Simulation summary

orthorhombic intermetallic Mg$_2$LaNi [Cmcm]
functional: PBEsol
calculated band gap: 0.00 eV

V5C4N [R-3m]
functional: PBEsol
density of states within about 0.2 eV of the Fermi level: 0.603 states/eV per atom
shear modulus (Hill average): 218.7 GPa
Young's modulus (Hill average): 537.5 GPa
elastic constant C11: 615.4 GPa
elastic constant C12: 173.3 GPa
elastic constant C13: 203.5 GPa

L10 TiRh, under uniaxial strain of -1.5% in the [001] direction
functional: PET-MAD-S 1.6 (machine-learned potential)
energy relative to the unstrained cell: 0.591 meV/atom
uniaxial stress, positive in tension: -0.805 GPa

α-TiAu, -2% (001) biaxial strain
functional: LDA+SOC
density of states within about 0.2 eV of the Fermi level: 0.513 states/eV per atom
mean Fermi velocity: 4.056 10⁵ m/s

orthorhombic In$_2$W$_3$O$_{12}$, +3% biaxial (001) strain at constant perpendicular cell length
functional: r2SCAN+D3(BJ)+SOC
energy relative to the unstrained cell: 7.551 meV/atom
mean in-plane stress, positive in tension: 2.229 GPa

tetragonal Fe$_2$Co$_5$Ni$_2$Si (iron cobalt nickel silicide) [P4/mmm]
functional: LDA
formation energy: -0.08 eV per atom

cubic K$_2$ZrTaC$_6$ (potassium zirconium tantalum carbide) [Fm$\bar{3}$m]
functional: PBEsol
remark: doubtful
density of states within about 0.2 eV of the Fermi level: 0.614 states/eV per atom

monoclinic MnCoSi (manganese cobalt silicide) [Cm]
functional: r²SCAN
remark: not the ground state; doubtful
volume: 10.7 Å³ per atom
experiment: MnCoSi (Pnma): volume = 12.27 Å³/atom (diffraction)

rhombohedral Ag$_2$TiWO$_6$ (silver titanium tungsten oxide) [R3]
functional: PBEsol
electron effective mass: 1.77 electron masses

monoclinic ordered MoS$_{0.25}$Se$_{1.5}$Te$_{0.25}$ [Cm]
functional: PBEsol+DMFT
largest lasting moment of a d shell in the paramagnet: 0.000 μB
largest instantaneous moment of a d shell: 1.760 μB

hexagonal YLiO$_2$ (yttrium lithium oxide) [P6$_3$/mmc]
functional: LDA
hole mass (harmonic mean over directions): 1.317 m_e

orthorhombic intermetallic NbSn$_2$ [Fddd], +0.8% (001) biaxial strain
functional: SOGGA11
calculated band gap: 0.00 eV
experiment: unstrained NbSn2 (Fddd): band gap = 0 eV (a metal, no gap)

triclinic C$_6$H$_8$B$_2$O$_4$ [P$\bar{1}$], +2.4% (010) biaxial strain
functional: GW (G₀W₀@r2SCAN)
calculated band gap: 5.87 eV

monoclinic CuPdCo$_2$O$_4$ (copper palladium cobalt oxide) [P2/m]
functional: WC
calculated band gap: 0.00 eV

monoclinic HNiOCl [Cm], 120° spiral magnetic order
functional: HSE06
largest spin moment on one atom: 1.684 μB
energy relative to the parallel start: 5.350 meV per Ni atom

orthorhombic TaNb$_2$WS$_8$ (tantalum niobium tungsten sulfide) [Imm2]
functional: GFN1-xTB (tight binding)
remark: doubtful: it relaxed to a cell whose proportions differ from the given one's by over 8%
density of states within about 0.4 eV of the Fermi level: 0.724 states/eV per atom